Simulation summary

Crystal; Symmetry; System; Method; Remark; Result; experimental value
Cu4SnBi; F-43m, no. 216; -; WC; without LO-TO splitting; highest optical phonon frequency at Γ 235 cm^-1; -
NaIn2GaCl4; P2/m, no. 10; -; LDA; -; m_h* (harmonic average over directions) 0.222 m₀; -
Pb4ZnS3Se2; I4mm, no. 107; -; PET-OMat-S (machine-learned potential); -; lowest q = 0 optical phonon frequency ν_opt (minus sign if imaginary) -110.3 cm^-1; -
Cu2HgPbS4; I-42m, no. 121; -; r²SCAN+rVV10; -; calculated E_g 0.00 eV; -
hexagonal ZnTe; P6_3mc, no. 186; pressure: 0.5 GPa; HSE06; -; calculated E_g 2.31 eV; ZnTe (P63mc): band gap = 2.3 eV (nanostructure, micro-photoluminescence of single nanowires at room temperature)
InGaSe2; P3m1, no. 156; shear strain of +1.5% between the [11-20] and [0001] directions; PET-OMat-S+D3(BJ) (machine-learned potential); -; "energy relative to the unstrained structure 0.176 meV atom⁻¹; σ_shear 0.142 GPa"; -
Y2InN; R-3m, no. 166; -; r2SCAN; -; "electronic density of states near the Fermi level (within about 0.2 eV) 0.499 states/eV per atom; average Fermi velocity 4.901 10⁵ m/s; direction-averaged ω_p 4.132 eV; Drude ħω_p (ab-plane component) 4.619 eV; Drude plasma frequency for light polarized along c 2.923 eV; ⟨ρλ⟩ (orientational average) 15.60 10⁻¹⁶ Ω m²"; -
CuAg2In; I4/mmm, no. 139; -; HSE06; -; "electronic density of states near the Fermi level (within about 0.2 eV) 0.268 states/eV per atom; average Fermi velocity 13.56 10⁵ m/s; elastic stiffness coefficient c11 90.45 GPa; elastic stiffness coefficient c12 96.91 GPa; elastic stiffness coefficient c13 82.53 GPa; elastic stiffness coefficient c33 101.2 GPa"; -
Cs2SnHgBr6; R-3, no. 148; -; mTASK; doubtful; electron effective mass m* 0.19 m₀; -
SrAuH3; R3m; on the lattice of BaAuH3; HSE12s; -; calculated smallest direct gap 3.375 eV; -
ZrPtSTeSe2; Cm; -; r2SCAN; -; electronic density of states near the Fermi level (within about 0.4 eV) 0.136 states/eV per atom; -
CaMgZnWO6; R3, no. 146; -; PBEsol; -; "one-third of the trace of the high-frequency dielectric tensor 4.720; polarization-averaged long-wavelength refractive index 2.172; optical birefringence (extraordinary minus ordinary) 0.054"; -
Y2SSe2; C2/m, no. 12; -; PET-MAD-S 1.6 (machine-learned potential); -; "lowest q = 0 optical phonon frequency ν_opt (minus sign if imaginary) 76.51 cm^-1; κ_l,avg (300 K) 3.601 W/(m·K); isotopically pure lattice thermal conductivity κ_pure at room temperature, averaged over x, y and z 3.640 W/(m·K)"; -
CaGa2O4; Fd-3m; -; LDA; -; average volume per atom 11.4 A^3/atom; CaGa2O4 (P21/c): volume = 13.29 Å³/atom (diffraction)
TiCu2Ge; P4/mmm, no. 123; -; HSE06; -; average volume per atom 13.9 A^3/atom; -
SnSi4Ge5; R3m; -; HSE06; -; average volume per atom 22.7 A^3/atom; -
KSnFI2; P21/m; -1.5% biaxial strain in the (001) plane; LDA; -; average volume per atom 29.0 A^3/atom; -
w-BN; P6_3mc, no. 186; uniaxial strain ε = -1.2% along [1-100]; B3LYP; -; calculated smallest direct gap 10.42 eV; BN (hexagonal (h-BN), P63/mmc): smallest direct gap = 6.45 eV (film, doped, 300 K, photocurrent excitation spectroscopy)
ZnPd2Cu; Fm-3m, no. 225; -; RPA@r²SCAN; -; heat of formation -0.47 eV per atom; -
MgNbPt2; P4/mmm; -; LDA; doubtful; "electronic density of states near the Fermi level (within about 0.2 eV) 0.406 states/eV per atom; average Fermi velocity 5.795 10⁵ m/s"; -
HfPt3S3Se5; Pm; -; HSE06+D3(BJ); -; average volume per atom 20.2 A^3/atom; -
Zr3Au3Cu2; P-62m, no. 189; -; BLYP; -; calculated E_g 0.00 eV; -
CoNiVSi3; I2_12_12_1, no. 24; -; PET-OMat-S (machine-learned potential); -; average volume per atom 13.2 A^3/atom; -
BeSe; P4_2/mnm, no. 136; -; r2SCAN; -; "a-axis length 6.274 Å; lattice parameter c 3.669 Å; crystallographic density D_x 4.047 g/cm3; average nearest-neighbor distance ⟨d_NN⟩ 2.215 Å; shortest Se–neighbor distance in the first coordination shell 2.215 Å; first-shell Se bond distance (max.) 2.263 Å"; BeSe (sphalerite, F-43m): density = 4.315 g/cm³